Simulation summary

Q: What does G₀W₀@r2SCAN, before the exciton give for Cs2Mo3O10 (C2/c)?
A: The calculated QP gap Eg (G₀W₀, no e–h interaction) is 5.92 eV.

Task: estimate the r2SCAN+rVV10 result for HgRbSb (P6₃/mmc).
Answer: density 6.26 g/cm3, ΔE vs. competing phases -67 meV per atom, E_coh 1.91 eV/atom and electronic density of states at the Fermi level N(EF) 0.03 per eV per atom

Task: estimate the r2SCAN+U+rVV10 result for Li7W5O16 (P1).
Answer: density 7.05 g/cm3 and ΔE vs. competing phases 53 meV per atom

Task: estimate the r2SCAN result for the (11-20) surface of Fe4AlGe (P3m1).
Answer: WF 4.64 eV

Task: estimate the r2SCAN result for the (101̄1) facet of Hf₅Si₃ (P6₃/mcm).
Answer: surface formation energy 2.20 J/m2

Q: What does r2SCAN give for CoV (Pm3̄m)?
A: The cell volume per atom is 12.0 Å³ per atom.

Task: estimate the r2SCAN result for the (010) facet of wolframite-type MoMgO₄ (P2/c).
Answer: surface formation energy 0.58 J/m2

Q: What does r2SCAN give for LiCu2 (Immm)?
A: The bulk elastic modulus is 88 GPa.

Task: estimate the r2SCAN result for Zn₃Sr₂As₂O₂ (I4/mmm).
Answer: E_form -1.49 eV/atom

Task: estimate the r2SCAN result for GaRb₃F₆ (Fm3̄m).
Answer: density 4.00 g/cm3, ΔE vs. competing phases 19 meV per atom and E_coh 4.06 eV/atom

Q: What does r2SCAN give for NbMg₂N₃ (C2/c)?
A: The total magnetic moment per atom is 0.00 Bohr magnetons per atom.

Q: What does r2SCAN give for NiFe₃Si (P2₁3)?
A: The maximum atomic magnetic moment μ_max is 2.88 μB, the magnetization is 1.75 T, the magnitude of the spin polarisation of the Fermi-level density of states is 63 % and the energetic preference for ferromagnetism over the lowest-lying alternative ordering is 147 meV per magnetic atom.

Task: estimate the r2SCAN+U result for orthorhombic CrBiO₃.
Answer: maximum atomic magnetic moment μ_max 2.41 μB, magnetization 0.00 T and energetic preference for ferromagnetism over the lowest-lying alternative ordering -30 meV per magnetic atom
When CrBiO3 (C2/c) is measured, the saturation moment per atom is 0.01 μB (in a saturating field, approximate weak net moment of antiferromagnet, below 120 K). When CrBiO3 (monoclinic distorted perovskite, C2/c) is measured, the ordered moment is 2.55 μB (powder, for Cr, neutron diffraction).

Task: estimate the PBEsol+DMFT at 600 K with a fixed double counting result for IrOs₃Er₂ (P6₃/mmc) (remark: 4f levels left out).
Answer: magnetic-ion contribution to the states at the poorer edge of the DMFT gap (0 if there is no gap or a wide band sets it) 0.00 %

Q: What does HSE06+D3 give for Bi₂SbTe₃ (P3̄m1)?
A: The HSE06 bulk modulus is 47 GPa, the shear modulus (HSE06) is 29 GPa and the HSE06 Young's modulus is 71.8 GPa.

Q: What does r2SCAN give for the (101̄4) facet of SrRbCl₃ (R3̄)?
A: The surface formation energy is 0.20 J/m2.

Task: estimate the diffusion Monte Carlo on cohesion (with LDA's fixed nodes) result for CaLiN (Pnma).
Answer: DMC cohesive energy 3.47 eV/atom

Task: estimate the r2SCAN result for the (110) facet of C1b SnPtMn.
Answer: surface formation energy 1.18 J/m2

Q: What does HSE06 give for monoclinic Nb₂Ca₂O₇?
A: The calculated direct band gap is 4.60 eV.

Q: What does r2SCAN give for the (001) facet of Zn₃Fe₂ (I4/mmm)?
A: The WF is 4.35 eV.

Q: What does HSE06 give for ordered Hf₀.₂₅Ti₀.₇₅O₂ (P2/c)?
A: The cell volume per atom is 10.7 Å³ per atom.

Q: What does r2SCAN give for Ag₃KF₆ (Cmmm)?
A: The E_form is -1.63 eV/atom.

Q: What does rev-vdW-DF2 give for telluronevskite (Bi3TeSe2) (P-3m1)?
A: The density is 8.00 g/cm3, the ΔE vs. competing phases is 28 meV per atom and the electronic density of states at the Fermi level N(EF) is 0.04 per eV per atom.

Q: What does r2SCAN+U+rVV10 give for CuGd₃O₆ (P1̄)?
A: The maximum atomic magnetic moment μ_max is 6.85 μB, the magnetization is 0.00 T and the energetic preference for ferromagnetism over the lowest-lying alternative ordering is -4 meV per magnetic atom.